Simulation summary

indium orthoniobate in P-4m2, no. 115, external pressure of 2 GPa
functional: GGA-PBEsol
lattice parameter a: 3.493 angstrom
lattice parameter c: 5.402 angstrom
calculated density: 6.847 g/cm3
mean NN distance: 2.012 angstrom

Hg2Ca2AsSb in P4mm, no. 99
functional: GGA-PBE
wavenumber of the lowest-lying optical phonon at the Brillouin zone centre (negative if imaginary): 27.16 1/cm

SnCd3Zn4O8 in Cm, no. 8
functional: r²SCAN
electron effective mass m*: 0.76 m₀

InBAl2As4 in Pm
functional: PET-MAD-S 1.6 (machine-learned potential)
incompressibility: 73 GPa

In2Cu in P-3m1, no. 164
functional: GGA-PBE
DOS within ~0.2 eV of E_F: 0.354 states/eV per atom
average v_F: 10.96 10⁵ m/s
unscreened plasma energy averaged over polarisation directions: 8.120 eV
unscreened plasma energy in the basal plane: 8.658 eV
c-axis Drude plasma frequency: 6.918 eV
⟨ρλ⟩ (orientational average): 9.428 10⁻¹⁶ Ω m²

zinc-blende GaAs in F-43m, +1% uniaxial strain along [110]
functional: PBE+D3(BJ)
calculated energy band gap: 0.35 eV
measured: unstrained GaAs (sphalerite, F-43m): band gap 1.43 eV (at Γ)

Cu3O2Se in P-6m2, no. 187
functional: GGA-PBEsol
calculated energy band gap: 0.00 eV

Mn3Pd in Pmm2, no. 25
functional: LDA
V/N: 11.1 Å³/atom

TaMnIrAl in F-43m, no. 216
functional: LDA
remark: doubtful
DOS within ~0.2 eV of E_F: 0.044 states/eV per atom

Sr2MgGe2O7 in P-421m, +1% uniaxial strain along [001]
functional: PET-MAD-S 1.6 (machine-learned potential)
V/N: 14.9 Å³/atom

ScGaN2 in Imma, no. 74
functional: LDA
remark: doubtful: it includes the strain energy of another functional's geometry
energy relative to the R-3m ordering: 28.59 meV per atom

Si3GeO8 in C2
functional: r²SCAN
calculated energy band gap: 5.35 eV

Mo3ReS8 in P-6m2, +1.6% biaxial strain in the (0001) plane
functional: PBE+D3(BJ)
DOS within ~0.4 eV of E_F: 0.277 states/eV per atom
strain energy: 5.534 meV per atom
average in-plane stress (tensile positive): 3.176 GPa

Cd3SiO5 in P4/nmm, -0.5% biaxial strain in the (001) plane
functional: MACE-MPA-0+D3(BJ) (machine-learned potential)
strain energy: 0.259 meV per atom
average in-plane stress (tensile positive): -0.635 GPa

RbKLa2Se4 in C2/m, no. 12
functional: PET-OMat-S+D3(BJ) (machine-learned potential)
G_VRH: 20.07 GPa
Young's modulus (Voigt–Reuss–Hill average): 50.42 GPa
polycrystalline Poisson's ratio ν (Hill average): 0.256
longitudinal sound speed in the polycrystalline material: 3.647 km s⁻¹
aggregate shear-wave velocity V_S: 2.088 km s⁻¹
θ_D from the mean sound velocity: 216.7 K

ZrCl4 in P2/c
functional: PBE+D3(BJ)
V/N: 27.6 Å³/atom
measured: volume 27.82 Å³/atom (diffraction)

Ag3Cu3Sn2 in Pm, no. 6, uniaxial [001] strain of +1%
functional: PET-OMat-S (machine-learned potential)
strain energy: 0.183 meV per atom
uniaxial stress σ (positive in tension): 0.260 GPa

Ta2VN3 in P-6, no. 174
functional: PET-OMat-S (machine-learned potential)
C44: 149.9 GPa

Rb2Mn5Sb4 in Cmcm, no. 63
functional: GGA-PBE
ΔE_f: -0.03 eV/atom

RbRu2Ge2 in Fddd, no. 70, (100) biaxial strain, ε = +1%
functional: GGA-PBE
V/N: 22.4 Å³/atom

IrPtSi2 in P21/m, no. 11, (010) biaxial strain, ε = +1%
functional: PET-MAD-S 1.6 (machine-learned potential)
strain energy: 3.082 meV per atom
average in-plane stress (tensile positive): 3.350 GPa

AlNbO4 in Pmn21
functional: MACE-MPA-0 (machine-learned potential)
wavenumber of the lowest-lying optical phonon at the Brillouin zone centre (negative if imaginary): 58.89 1/cm

nickel titanium in Pm-3m, no. 221, in the TiPt lattice
functional: LDA
DOS within ~0.2 eV of E_F: 1.662 states/eV per atom
average v_F: 2.905 10⁵ m/s
maximum local spin moment: 0.000 Bohr magnetons

Ge2SbGaTe5 in P3m1, no. 156, (0001) biaxial strain, ε = -3%
functional: rev-vdW-DF2
DOS within ~0.2 eV of E_F: 0.364 states/eV per atom
strain energy: 12.21 meV per atom
average in-plane stress (tensile positive): -2.384 GPa

Nb2AsP in Imm2, no. 44, shear strain of +5.4% between the [100] and [010] directions
functional: PET-OMAD-S (machine-learned potential)
strain energy: 23.41 meV per atom
shear stress τ: 8.509 GPa

NiAs-type chromium(II) telluride in P63/mmc, no. 194, (0001) biaxial strain, ε = -3%
functional: SevenNet-0 (machine-learned potential)
V/N: 22.8 Å³/atom
measured: unstrained CrTe (P63/mmc): volume 21.31 Å³/atom (diffraction)

TiNbGe2 in Cmmm, no. 65, external pressure of 5 GPa
functional: r²SCAN
V/N: 15.9 Å³/atom

GaScAl2O6 in Pmma, no. 51, Pmma chemical order, 33% hetero-pairs
functional: r²SCAN
ΔE_f: -3.06 eV/atom

TiZr2SiO8 in I-4, no. 82
functional: SevenNet-0 (machine-learned potential)
C44: 38.79 GPa
polycrystalline Poisson's ratio ν (Hill average): 0.388
longitudinal sound speed in the polycrystalline material: 7.188 km s⁻¹
aggregate shear-wave velocity V_S: 3.076 km s⁻¹
θ_D from the mean sound velocity: 471.2 K

CrNiAs2Se6 in C2, at 8 GPa
functional: GGA-PBE
DOS within ~0.2 eV of E_F: 0.285 states/eV per atom
spin polarisation in the vicinity of the Fermi level: -0.13 %
maximum local spin moment: 2.290 Bohr magnetons

TiSi3O8 in P2/m, no. 10
functional: GGA-PBEsol
ΔE_f: -2.87 eV/atom

CdSnO2 in P21/m, no. 11, external pressure of 4 GPa
functional: r²SCAN
hole eff. mass (directional harmonic avg.): 0.756 m₀